At the HSE06 level, a 2D slab of PtSn2V2Se10 in Cm, no. 8 (layer number N = 1) (remark: not the ground state) shows a max. atomic spin moment ms of 1.839 μ_B. According to BEEF-vdW, a neutral O vacancy defect (VO) in Sr3LaFe4O12 in Im-3m, no. 229 (40-atom simulation cell) (remark: doubtful) has a total spin magnetic moment of the cell of 27.05 μ_B. According to HSEsol, Rh substituting for Sn in alpha-Sn in Fd-3m (1 in 32) has a D(E) averaged from about 0.4 eV below to about 0.4 eV above EF of 0.189 states/eV per atom. At the PET-OMat-S (machine-learned potential) level, Hf6FeAs2 in P-62m, no. 189 shows a formation enthalpy of -0.61 eV/atom. At the PBEsol level, Hf2TiMoC2N2 in C2, no. 5 shows a calculated E_gap of 0.00 eV. At the r2SCAN level, Na3AlF6 in P21/c shows an a-axis length of 5.354 Å, a b lattice parameter of 5.587 Å and a length of lattice vector c of 9.358 Å. Measurements on it find a = 5.414 Å (monoclinic alpha phase, 295 K, P21/n setting, diffraction, on the paper's own axes). According to DD-RSH-CAM, a neutral Cd-on-Zn antisite (site 3 of 5) in Mg2CdZn5O8 in P3m1 (64-atom cell) has a calculated widest DOS gap near the Fermi level EF of 2.834 eV and a calculated highest occupied to lowest unoccupied eigenvalue gap of 2.834 eV. According to r2SCAN, the (11-20) surface of TaNbC in P3m1, no. 156 (slab thickness = 6.2 Å) has an E_surf of 3.52 J/m². At the PBEsol+DMFT level, a film with its surfaces parallel to the (010) planes of FeCo2B (thickness ≈ 10 Å, Mn substituted for the outermost Co) shows a maximum PM-phase persistent d-shell moment of 3.602 μ_B and a largest instantaneous d-shell moment m_inst of 3.745 μ_B. According to r2SCAN, a neutral Nb-on-Zr antisite defect (NbZr) in ordered Hf0.5Zr0.5NbN2 in P3m1, no. 156 (32-atom simulation cell) has a mean outward relaxation of the nearest neighbours around the defect of -0.028 Å and a largest atomic shift in the host crystal of 0.034 Å. According to TASK, a neutral Zn vacancy defect (VZn) (site 3 of 3) in KNaZn3O4 in Cm, no. 8 (27-atom simulation cell) has a total spin magnetic moment of the cell of 2 μ_B and a max. atomic spin moment ms of 0.632 μ_B. According to HSE12s, Cd at the Ga position (CdGa) (next to 3 As and 1 Te) in Ga5As3Te3 in Pmm2, no. 25 (1 of 15 replaced) has a D(E) averaged from about 0.4 eV below to about 0.4 eV above EF of 0.091 states/eV per atom. According to PBEsol, Au at the Mg position (AuMg) (14-fold site) in BaMg6Al2 in P4/mmm, no. 123 (doped with 2.08% gold) has a D(E) averaged from about 0.4 eV below to about 0.4 eV above EF of 0.450 states/eV per atom. According to HSE06+D3(BJ), Bi at the Sn position (BiSn) in SnPt4Se10 in P-3m1, no. 164 (1 of 4 replaced) has a D(E) averaged from about 0.4 eV below to about 0.4 eV above EF of 0.109 states/eV per atom. At the PBEsol level, MgHfPtPd in F-43m, no. 216 shows a mean atomic volume of 16.7 Å^3/atom. According to HSE06, the (11-20) surface of ZrPtGe in P6_3mc, no. 186 (slab thickness = 6.4 Å) has a calculated E_gap of 0.00 eV.